formula; symmetry; case; observed; functional; remark; result
KLaSn2O6; Amm2; -1% biaxial strain in the (010) plane; -; GGA-PBE; -; "a-axis length 8.184 angstrom; cell length b 5.836 angstrom; c-axis lattice parameter 5.737 angstrom; volumetric mass density 6.198 g/cm^3; average nearest-neighbor distance ⟨d_NN⟩ 2.197 angstrom; shortest K–X distance (X in the first shell) 2.868 angstrom"
4H-Ge; -; +2.25% (0001) biaxial strain, out-of-plane dimension fixed; unstrained Ge (Fd-3m): highest zone-centre phonon = 301 cm⁻¹ (Raman spectroscopy); LDA; without LO-TO splitting; highest optical phonon frequency at Γ 282 1/cm